Simulation summary

[r²SCAN] RhP₂ [Pnnm, No. 58]: volume = 15 Å³/atom
[HSEsol] Tl₂PtCl₆ [Fm3̄m, No. 225]: volume = 26 Å³/atom; vs observed: volume 25.79 Å³/atom (diffraction)
[r²SCAN+rVV10] Zr2SbSe5I [P21/m], no spin: calculated least direct gap = 0.66 eV
[r²SCAN] HfFe₆P₄ [P6̄m2, No. 187]: density = 8.15 g/cm³, energy above competing phases = 40 meV/atom, cohesive energy = 4.86 eV/atom, states at Fermi level = 0.18 per eV per atom
[HSE06] Tl₂AlF₅ [P4/mmm, No. 123]: calculated least direct gap = 5.05 eV
[r²SCAN] NH₄NiCl₃ [P6₃, No. 173]: density = 2.44 g/cm³, energy above competing phases = -2 meV/atom, cohesive energy = 3.32 eV/atom
[PBEsol] TlAgCd₂S₄ [I4̄, No. 82]: energy of formation = -0.4 eV/atom
[r²SCAN+rVV10] Na₃WCl₆ [P2₁/c, No. 14]: calculated band gap = 2.3 eV
[r²SCAN] Ni₄O₅ [Cmcm, No. 63]: energy of formation = -1.0 eV/atom
[r²SCAN] CsLaCd₂Te₄ [P3m1, No. 156]: net moment = 0.0 μB/atom
[r²SCAN] NbRuGe [Ima2]: volume = 15 Å³/atom
[r²SCAN] NbSi₂N₄ [P6₃/mmc, No. 194] (remark: the magnetic order is undecided): largest atomic moment = 0.39 μB, magnetisation = 0.15 T, size of the spin polarisation at Fermi level = 60 %, lead of parallel spins over the best other order = 0.0 meV per magnetic atom